Calculated properties

We ran r²SCAN+SOC on trigonal Hg5Se4Te2Zn (space group No. 156) and found that its volume is 30.1 Å³/atom.

We ran GGA-PBEsol on tetragonal MgPb4Se4Te (space group No. 87) and found that its elastic Debye temperature is 199.9 K.

We ran DFT-LDA on tetragonal PdPt6Ti (space group No. 123) (remark: doubtful: it includes the strain energy of another functional's geometry) and found that its formation energy is -0.49 eV/atom.

When CsCl-type CuY is calculated with GGA-PBEsol, the bulk modulus is 78 GPa. Experiment gives CuY (Pm-3m) a bulk modulus of 70.1 GPa (single crystal, from measured single-crystal elastic constants).

When orthorhombic PS3Tl (space group No. 71) (at the lattice parameters of CsPS3) is calculated with revPBE0, the calculated band gap is 3.72 eV.

We ran GGA-PBEsol on orthorhombic HfN4Nb2W (space group No. 25) and found that its phonon-limited resistivity at 300 K is 32.7 μΩ cm.

We ran HSE on orthorhombic Br3CsPb and found that its volume is 39.6 Å³/atom. Measurements on it find a volume of 39.83 Å³/atom (diffraction).

We ran r²SCAN on tetragonal MgNa2Se4Sn (space group No. 82) (at p = 1 GPa) and found that its volume is 27.8 Å³/atom.

We ran DFT-LDA on hexagonal B4ScV (space group No. 191) and found that its lowest optical phonon at the zone centre (negative if imaginary) is 284.4 cm⁻¹.

We ran r²SCAN on tetragonal AsGa2InP2 (space group No. 119) (at p = 2 GPa) and found that its lattice constant a is 3.968 Å, its lattice constant c is 16.96 Å, its density is 4.863 g/cm³, its mean distance to the nearest neighbour is 2.403 Å, its shortest distance from In to its first shell of neighbours is 2.513 Å and its longest distance from In to its first shell of neighbours is 2.513 Å.

When CaCdF4 (space group P4/mmm) (1 + 1 superlattice) is calculated with HSE06+BSE, the binding energy of the lowest direct exciton is 1.169 eV and the refractive index at 589 nm with excitons is 1.630.

We ran r²SCAN on HgTl2PbCl4 (space group C2/m) and found that its mean electron effective mass is 0.39 m_e.

When rhombohedral O6SbScZn2 (space group No. 146) is calculated with GGA-PBEsol, the elastic Debye temperature is 541.5 K.

We ran HISS on cubic CrMoV2 (space group No. 225) and found that its density of states within about 0.2 eV of the Fermi level is 0.639 states/eV per atom and its mean Fermi velocity is 6.222 10⁵ m/s.

We ran HSE on cubic AgInIrZr (space group No. 216) (at the lattice parameters of ZrIrCuIn) and found that its calculated band gap is 0.00 eV.

When orthorhombic CaGa2Se4 (space group No. 66) is calculated with r²SCAN, the volume is 25.5 Å³/atom. In experiments on CaGa2Se4 (Fddd), the volume is 25.00 Å³/atom (diffraction).